MgTe in Pmmn, (010) surface, 7.0 Å film by HISS+SOC (remark: doubtful: it includes the strain energy of another functional's geometry) → γ_surf 0.29 J/m2
3R-CuO2Sc, substitutional Pb impurity at the Sc site, 1/13 substitution by HSE06 hybrid DFT → calculated largest gap near EF 2.664 eV, total spin magnetic moment of the cell 1 μ_B, highest spin moment of any atom 0.243 μ_B; vs experiment: undoped CuO2Sc (3-layer polytype, R-3m): optical gap = 3.88 eV (powder, UV-vis absorption spectra)
CuO in P42/mmc, substitutional Ti impurity at the Cu site, 1/16 substitution by DFT (PBEsol) → electronic density of states near the Fermi level (within about 0.4 eV) 0.579 states/eV per atom, highest spin moment of any atom 0.216 μ_B
MgYSc4 in P4/mmm, Hf substituting for Y, 1 in 4 by DFT (PBEsol) → electronic density of states near the Fermi level (within about 0.4 eV) 1.506 states/eV per atom
Ba4SbS2 in P21/m, neutral Sb-on-S antisite, 28-atom cell by DFT (PBEsol) → electronic density of states near the Fermi level (within about 0.4 eV) 0.520 states/eV per atom
KNO2 in P21/c, (001) facet, 13.4-Å-thick slab by HSE12s → calculated direct band gap 5.002 eV
V6Hg2N in P4/mmm by DFT (PBEsol) → average volume per atom 13.2 Å³ per atom
AsBiSc4Se2 in P2/m, substitutional P impurity at the Se site (site 2 of 2), 1/8 substitution by HSE12 → electronic density of states near the Fermi level (within about 0.4 eV) 0.304 states/eV per atom
L12 Rh3Ti, substitutional Mn impurity at the Ti site, 1/8 substitution by DFT (PBEsol) → substitution energy 2.27 eV
Bi2OSc4 in I4/mmm, (100) facet, 8.6-Å-thick slab by DFT (PBEsol) → calculated band-gap energy 0.00 eV
Co8Si3Ge in Pm by DFT (PBEsol) → average volume per atom 10.5 Å³ per atom
Si4TiV in C2/m, (001) facet, 7.1-Å-thick slab by GAM → vacuum work function 4.30 eV
C2N3Nb3V2 in P3m1 by HISS → electronic density of states near the Fermi level (within about 0.4 eV) 0.364 states/eV per atom
ZnO in F-43m, P substituting for O, 1 in 16 by GAM → total spin magnetic moment of the cell 1 μ_B, highest spin moment of any atom 0.236 μ_B
MoSi2-type Ti2Pd in I4/mmm, (101) surface, 8.8 Å film by r2SCAN meta-GGA → γ_surf 2.22 J/m2
CdInLiSe3 in Cm, (010) facet, 4.2-Å-thick slab by HSE06 hybrid DFT → ionization potential (IP) 6.60 eV
ordered Sr0.5Ca0.5Bi3 in P4/mmm, neutral missing Ca atom, 32-atom supercell by r2SCAN meta-GGA (remark: doubtful) → electronic density of states near the Fermi level (within about 0.4 eV) 0.514 states/eV per atom
AgAlGeO4 in I-4 by r2SCAN meta-GGA → lattice constant a 5.059 Å, c 7.826 Å
ordered Ge0.75Si0.25 in Pmmn by DFT-LDA → calculated energy separation between the highest filled and lowest empty states 0.164 eV
Al5CoNiRu3 in P4mm by DFT-LDA (remark: doubtful: it includes the strain energy of another functional's geometry) → heat of formation -0.66 eV atom⁻¹
C8Mg7N16Y in P2/m, two widely spaced dopants by DFT (PBEsol) (remark: doubtful: the cell's symmetry or starting geometry may have kept it from a lower structure) → E(pair) − E(isolated defects) -0.038 eV
AgSe4Zr2 in I41/amd, substitutional W impurity at the Zr site, 1/8 substitution by r2SCAN meta-GGA → lattice constant a 7.890 Å, c 11.12 Å, average of the 6 shortest interatomic distances from the doping site 2.666 Å, lattice volume change on a per-atom basis -1.917 %
B2Ta in P-3m1, substitutional Ni impurity at the Ta site, 1/18 substitution by r2SCAN meta-GGA → substitution energy 1.01 eV
ordered PtS0.5Se1.5 in Pm, 2D sheet, 1L nanosheet by HSE06+D3 → calculated direct band gap 2.092 eV
CdAlSbS in R3m, (11-20) surface, 10.6 Å film by DFT (PBEsol) → EA 4.03 eV
SnVW4 in Amm2 by PET-MAD-S 1.6 (machine-learned potential) → average volume per atom 16.1 Å³ per atom
NiPdSn4 in P21/c, (010) facet, 3.5-Å-thick slab by DFT (PBEsol) → electronic density of states near the Fermi level (within about 0.2 eV) 0.767 states/eV per atom
AgIrO6PdPt in R3 by r2SCAN meta-GGA → Debye temperature from elastic constants 257.7 K
HfN2Nb in Pbcm, (110) facet, 8.0-Å-thick slab by HISS+SOC → electronic density of states near the Fermi level (within about 0.2 eV) 0.323 states/eV per atom
Cd3Se5TeZn3 in P3m1, substitutional Ga impurity at the Zn site (site 2 of 3), 1/12 substitution by HSE06 hybrid DFT → calculated energy separation between the highest filled and lowest empty states 0.000 eV
Be4Sn4P6BiSb in P1 by LAK (remark: doubtful: it includes the strain energy of another functional's geometry) → heat of formation -0.11 eV atom⁻¹
CdMg2O6Sn3 in Cm, neutral missing Cd atom, 48-atom cell, μi = μi(pure element) by HSE06+D3(BJ) (remark: doubtful: it includes the strain energy of another functional's geometry) → ΔEf 4.59 eV